Calculated properties

According to r2SCAN+rVV10, Al2 Co3 Ge2 [Immm] has a cell volume per atom of 12.6 Å³ per atom.
At the PBEsol level, Ag1 Sb1 [Fm-3m] shows a cell volume per atom of 22.8 Å³ per atom.
According to Stillinger-Weber (force field), Cd5 S1 Se2 Te2 [R3m] has a cell volume per atom of 29.5 Å³ per atom.
According to LAK, Ga1 Li1 Pt1 Zr1 [F-43m] (+3% (001) biaxial strain) has a cell volume per atom of 16.6 Å³ per atom.
At the r²SCAN level, C15 TaCr2 (+1.5% (111) biaxial strain) shows a cell volume per atom of 13.9 Å³ per atom. As measured, unstrained TaCr2 (P63/mmc) has a volume of 14.11 Å³/atom (diffraction).
At the OFR2 level, La3 Ru1 Zn2 [P4/mmm] (-0.8% (001) biaxial strain) shows a cell volume per atom of 24.1 Å³ per atom.
At the optB88-vdW level, BaYPd2Ga2 [P-3m1] shows a cell volume per atom of 23.4 Å³ per atom.
According to PBEsol, Ca1 Ge1 Mg1 [P6_3mc] has a cell volume per atom of 22.7 Å³ per atom.
According to r²SCAN, ordered Ga0.4Al0.6As [I-4m2] has a cell volume per atom of 22.8 Å³ per atom.
According to PET-OMat-S (machine-learned potential), Be1 Mg3 S1 Se1 Te2 [Cm] has a cell volume per atom of 26.7 Å³ per atom.
According to PBEsol, Al1 In5 Sb6 [P3m1] has a cell volume per atom of 33.7 Å³ per atom.
According to r²SCAN, Au1 Cu1 Si2 Y1 [I-4m2] has a cell volume per atom of 17.0 Å³ per atom.